First-principles data

Crystal; Symmetry; System; Method; Remark; Result; experiment
trigonal F₆FeLi; P312; -; r2SCAN+SOC; -; "highest spin moment of any atom 2.449 μ_B; maximum magnitude of the site-projected orbital moment 0.003 μ_B"; -
CdZn3O4; R3m; on the lattice of MgZn3O4; HSE; -; theoretical Eg 1.66 eV; CdZn3O4 (alloy, P63mc): band gap = 2.46 eV (film, near-band-edge luminescence)
rhombohedral KRhSe₂; R3m; -; rev-vdW-DF2; -; lowest q = 0 optical phonon frequency ν_opt (minus sign if imaginary) 101.8 cm-1; -
dehydroxylated pyrophyllite (Al₂O₁₁Si₄); P-1; +2.25% biaxial strain in the (001) plane; HSE06+D3(BJ); without LO-TO splitting; highest-frequency Γ mode without LO–TO splitting 1107 cm-1; -
tetragonal AlGaS₄Sr; P4/nbm; -; BLYP; -; formation energy -1.39 eV per atom; -
orthorhombic C₄V₃W; Pmm2; -; MACE-MPA-0 (machine-learned potential); -; mean atomic volume 9.6 Å^3/atom; -
rhombohedral MoTa₂W₄; R-3m; -; GGA-PBEsol; -; "c33 413.9 GPa; c44 138.3 GPa; Poisson's ratio (Voigt–Reuss–Hill average) 0.306; polycrystalline longitudinal sound velocity 5.076 km s⁻¹; transverse acoustic velocity vT in polycrystalline form 2.684 km s⁻¹; θD from elastic constants 353.8 K"; -
rhombohedral ordered InP₀.₂₅Sb₀.₇₅; R3m; -1.5% biaxial strain in the (0001) plane; GGA-PBEsol; -; "electronic DOS in a window of about ±0.2 eV centered on the Fermi energy 0.049 states/eV per atom; energy relative to the unstrained structure 4.361 meV/atom; mean in-plane stress (negative in compression) -1.476 GPa"; -
orthorhombic ordered Sc₀.₅In₀.₅N; Pmmn; -3% uniaxial strain along [001], other dimensions held; OFR2; -; theoretical direct band gap 2.386 eV; -
rhombohedral BNZr₃; R-3; on the lattice of Zr3CN; GGA-PBEsol; -; theoretical Eg 0.00 eV; -
triclinic AuCdNaS₂Se₂Si; P1; -; HISS; -; theoretical Eg 2.84 eV; -
hexagonal CGeV₂; P6₃/mmc; at 3 GPa; r²SCAN; -; change in cell volume -1.465 %; -
tetragonal Ag₂HgS₄Sn; I-42m; -; HSE; -; hole eff. mass (directional harmonic avg.) 0.344 m₀; -
trigonal AsCaMg₂P; P3m1; -; LDA; without LO-TO splitting; highest-frequency Γ mode without LO–TO splitting 318 cm-1; -
Fr2Mn2BrCl5; Amm2; +2.4% uniaxial strain along [100], other dimensions held; MVS; not the ground state; total magnetic moment per atom 1.00 μB per atom; -
cubic IrMgPtSc; F-43m; -; LDA; -; mean Fermi speed 4.475 10⁵ m/s; -
RbNaZnS2; C2/c; -; HSE; -; electron effective mass m* 0.28 m₀; -
monoclinic ordered Ge₀.₂Si₀.₈; C2/m; -; N12; -; formation energy 0.01 eV per atom; -
trigonal ordered Ta₁.₅Nb₀.₅HfC₃; P3m1; on the lattice of Ta3NbTi2C6; r²SCAN; -; intrinsic resistivity at 300 K 18.9 μΩ-cm; -
tetragonal ordered HgS₀.₅Te₀.₅; I-42d; -; PET-OMAD-S (machine-learned potential); -; lowest q = 0 optical phonon frequency ν_opt (minus sign if imaginary) 17.54 cm-1; -
rhombohedral In₂MgO₆Si; R-3; -; LDA; -; electron effective mass m* 0.31 m₀; -
MgZnS2; P-4m2; -1% biaxial strain in the (001) plane; r²SCAN; -; "length of lattice vector a 3.857 Å; length of lattice vector c 5.612 Å; ρ 3.059 g/cm3; average nearest-neighbor distance ⟨dNN⟩ 2.366 Å; d_min(Zn–first shell) 2.346 Å; distance from Zn to its farthest first-shell neighbor 2.346 Å"; -
monoclinic niobium pentoxide; C2/m; +3% uniaxial strain along [001]; HSE12s; -; theoretical Eg 4.28 eV; unstrained Nb2O5 (amorphous): band gap = 3.4 eV
YAlV2O8; I-4; -; HSE; -; theoretical direct band gap 3.589 eV; -
rhombohedral ordered InSe₀.₇₅S₀.₂₅; R3m; at 2 GPa; LDA; -; lowest q = 0 optical phonon frequency ν_opt (minus sign if imaginary) 27.73 cm-1; -
hexagonal Te₂Ti₆Zn; P-62m; -; SG4; -; mean atomic volume 17.4 Å^3/atom; -
tetragonal calcium disulfide; I4/mcm; -; r²SCAN; -; electron effective mass m* 0.58 m₀; -
cubic AuCuDy₂; Fm-3m; -; HSE; -; total magnetic moment per atom 2.49 μB per atom; -
orthorhombic Al₃AsP₂; Imm2; -; PET-OMAD-S (machine-learned potential); -; formation energy -0.52 eV per atom; -
cubic CO₃Zr₄; Pm-3m; -; HSE; -; K0 236 GPa; -
tetragonal Mo₅Ta₃; P4/mmm; -; HSE12s+SOC; -; mean atomic volume 16.2 Å^3/atom; -
tetragonal ordered In₂Sb₀.₅P₀.₅Bi; I-4; +1% biaxial strain in the (001) plane; GGA-PBEsol; -; mean atomic volume 33.8 Å^3/atom; -